Calculated properties

DFT-LDA predicts that tetragonal cesium titanium tin chloride Cs4TiSnCl12 (P4/mmm) (under an applied pressure of 2 GPa) has a m_e* of 2.10 m_0.
rSCAN gives orthorhombic Mg-Hf-Nb compound MgHfNb2 (Pmm2) (under an applied pressure of 8 GPa) a D(E) averaged from about 0.2 eV below to about 0.2 eV above E_F of 0.946 states/eV per atom.
MACE-MPA-0 (machine-learned potential) gives rhombohedral magnesium zinc oxide MgZn5O6 (R3) (-1% equibiaxial strain in (0001)) a cell volume per atom of 12 Å³/atom.
HSE03 gives Mg3Zn5O8 (P3m1) (P3m1 order with 25% unlike pairs) a calculated bandgap energy of 2.8 eV.
GGA-PBE predicts that quartz-type gallium phosphate (-0.75% equibiaxial strain in (0001)) has a cell volume per atom of 13 Å³/atom. As measured, unstrained GaPO4 (P3121) has a volume of 12.60 Å³/atom (173 K, diffraction).
GGA-PBE predicts that tetragonal GaGeSbTe4 (I-4m2) has a cell volume per atom of 31 Å³/atom.
GGA-PBE gives AgNiO2 (P63/mmc) a D(E) averaged from about 0.4 eV below to about 0.4 eV above E_F of 0.487 states/eV per atom, a spin polarisation in the vicinity of the Fermi level of 69.23 % and a largest atomic spin magnetic moment of 0.721 Bohr magnetons. When AgNiO2 (2H delafossite, charge-ordered tripled cell, P6322) is measured, the ordered moment is 1.552 μB (for Ni, 4 K, neutron powder diffraction).
GGA-PBE gives monoclinic Pd-Ag-Sn compound Pd3Ag3Sn2 (Pm) (with the lattice vectors of Ni3Ag3Sn2) a D(E) averaged from about 0.2 eV below to about 0.2 eV above E_F of 0.404 states/eV per atom.